Computed values

compound; symmetry; case; theory; remark; result; measured
trigonal Ge₂In₂S₅; P3̄m1, trigonal; -; LDA; -; calculated bandgap 0.38 eV; -
monoclinic GaAu₃Mn; P2₁/m, monoclinic; FM state; HSE06; -; ΔEf -0.27 eV atom⁻¹; -
orthorhombic Lu₂SSe₂; Immm, orthorhombic; -; r²SCAN; -; distance from Lu to its farthest first-shell neighbor 2.795 angstrom; -
tetragonal AuUC₂; P4/nmm, tetragonal; -; HSE06; doubtful; cell volume per atom 16.0 Å3/atom; -
orthorhombic VTi₂Si₃; Amm2, orthorhombic; biaxially strained by -0.5% in the (010) plane; LAK; -; calculated bandgap 0.00 eV; -
orthorhombic GaCu₂AgS₄; Pmn2₁, orthorhombic; -1% uniaxial deformation along [001]; PET-OMAD-S (machine-learned potential); -; cell volume per atom 18.7 Å3/atom; -
AuS2Br; C2221; -; r2SCAN+D3(BJ); -; cell volume per atom 26.0 Å3/atom; -
rhombohedral Bi₂PbS₄; R3̄m, rhombohedral; -; r2SCAN+rVV10; -; cell volume per atom 26.2 Å3/atom; Bi2PbS4 (Pnma): volume 25.19 Å³/atom (diffraction)
orthorhombic BiSc₄Se₃; Pmmm, orthorhombic; -; MACE-MPA-0 (machine-learned potential); -; cell volume per atom 22.3 Å3/atom; -
Li3CuF6; R3; -; GGA-PBEsol; -; calculated bandgap 1.09 eV; -
tetragonal AlPt₂Ti; P4/mmm, tetragonal; biaxially strained by -2% in the (001) plane; EAM (force field); doubtful: it relaxed to a cell whose proportions differ from the given one's by over 8%; "ΔE vs. the undeformed cell 6.266 meV per atom; average in-plane stress (tensile positive) -3.249 GPa"; -
orthorhombic ZrAl₄GeO₁₀; Amm2, orthorhombic; -; HSE06; -; calculated lowest direct band-gap energy E_dir 5.846 eV; -